Calculated properties

Compound  Space group  System  Theory  Calculated band gap [eV]  experiment
cubic lead zirconium oxide  Pm-3m  -  HSE  3.48  -
W2SeTe3  P3m1  -  rev-vdW-DF2  0.72  -
InGaSSe  P-6m2  +0.75% biaxial strain in the (0001) plane  r2SCAN+D4  1.00  -
Sn4As  I4/mmm  -  WC  0.00  -
SnMgSTe  R3m  -1.5% biaxial strain in the (0001) plane, other dimensions held  LDA  0.00  -
Li2O (lithia)  Fm-3m  +2% biaxial strain in the (111) plane, other dimensions held  HSE06@PBE  6.56  unstrained Li2O (Fm-3m): band gap = 8.0 eV
Zn2In2S5  -  sheet  LDA  0.00  -
Zr2TiPdSi4  Pm  -1.2% biaxial strain in the (010) plane  GGA-PBE  0.00  -
TaBiV2O10  Pm  on the lattice of TaNbV2O10  GGA-PBE  0.36  -
B3Sb2As  Imm2  -0.75% biaxial strain in the (001) plane  TASK  1.01  -
GaSe (gallium(II) selenide)  -  ultrathin sheet, +1% uniaxial strain along a shortest lattice vector  HSE06@PBE  2.69  -
GaAl2N3  Cmc21  -2.4% biaxial strain in the (001) plane, other dimensions held  PBEsol+D3(BJ)  3.75  GaAl2N3 (alloy, P63mc): band gap = 4.87 eV (film, optical transmittance and reflectance)
rock-salt SnTe  Fm-3m  +1% biaxial strain in the (001) plane  GGA-PBE  0.00  unstrained SnTe (NaCl type, Fm-3m): band gap = 0.3 eV
HfZrO4 (hafnium zirconate)  P-4m2  -3% uniaxial strain along [001], other dimensions held  HSE06@PBE  6.04  -
WMoS2Se2  P-6m2  -  HSEsol  1.31  WMoS2Se2 (alloy, P63/mmc): optical gap = 1.74 eV (nanostructure, UV-Vis absorbance)
W3MoSe8  P-6m2  +1% biaxial strain in the (0001) plane, other dimensions held  HSE06@PBE  1.23  -
akimotoite (magnesium metasilicate)  -  +3% biaxial strain in the (0001) plane, other dimensions held  HSE06@PBE  7.17  unstrained MgSiO3 (enstatite, Pbca): band gap = 8.8 eV (300 K, normal-incidence specular reflectance)
NaVSeS  P-6m2  -  LDA  0.23  -
WMo3S4Se4  P3m1  +2.4% biaxial strain in the (0001) plane, other dimensions held  PBE+D3(BJ)  0.35  -
TaNbO5  Pmm2  -  HSE06@PBE  3.94  -
L21 TmCu2In  -  -  r²SCAN  0.00  -
TlPbI3 (thallium lead triiodide)  Cmcm  -  HSE  2.77  band gap = 2.25 eV (single crystal)
Sr2Pd2In  C2/c  -0.8% uniaxial strain along [001]  GGA-PBEsol  0.00  -
OsSb2  Pnnm  +1% uniaxial strain along [100]  GGA-PBEsol  0.28  unstrained OsSb2 (Pnnm): band gap = 0.2 eV